Simulation summary

At the rev-vdW-DF2 level, SbNO2F6 (space group Cmmm) (at 2 GPa) (remark: doubtful: two programs disagree under rev-vdW-DF2) shows an atomic volume of 12.4 A^3/atom.
According to r2SCAN+rVV10, Ba2MnIn2O6 (space group R-3m) has an atomic volume of 16.5 A^3/atom.
According to HSE06, K2NiCl5 (space group I4mm) has an atomic volume of 28.6 A^3/atom.
At the vdW-DF3-opt2 level, HfSe2 (space group R-3m) shows an atomic volume of 25.5 A^3/atom.
At the PBEsol level, HfZrSnSe6 (space group P3m1) shows an atomic volume of 24.3 A^3/atom.
According to PBEsol, Sc2CuGa2 (space group Amm2) has an atomic volume of 16.9 A^3/atom.
At the PBEsol level, SrTiN2O8 (space group C2/c) shows an atomic volume of 11.4 A^3/atom.
According to HSE06, LuCuP2 (space group P4/nmm) has an atomic volume of 16.1 A^3/atom.
At the PBEsol level, Au7In2Ga2 (space group C2/m) (at 5 GPa) shows an atomic volume of 18.5 A^3/atom.
According to SevenNet-l3i5 (machine-learned potential), Sc5Ag4In (space group P4/mmm) has an atomic volume of 21.0 A^3/atom.
According to vdW-DF3-opt2, Rb2K2AuBr2Cl (space group P2/m) has an atomic volume of 36.9 A^3/atom.
At the PBEsol level, Ti4MoGeSi2 (space group Imm2) (+1.2% biaxial strain in the (001) plane) shows an atomic volume of 14.9 A^3/atom.
According to HSE06+D3(BJ), C5H10N2O6 (space group P21) (at 2 GPa) has an atomic volume of 8.1 A^3/atom. As measured, C5H10N2O6 (P21) at ambient pressure has a volume of 9.01 Å³/atom (80 K, diffraction).
According to HSE06, Ba2CaTe3 (space group P-3m1) has an atomic volume of 39.7 A^3/atom.
At the r2SCAN level, SbAs3S4Te2 (space group Cm) shows an atomic volume of 31.7 A^3/atom.
At the CHGNet 0.3.0 (machine-learned potential) level, RbCuWO4 (space group I-4) (-1.5% biaxial strain in the (001) plane) shows an atomic volume of 20.3 A^3/atom.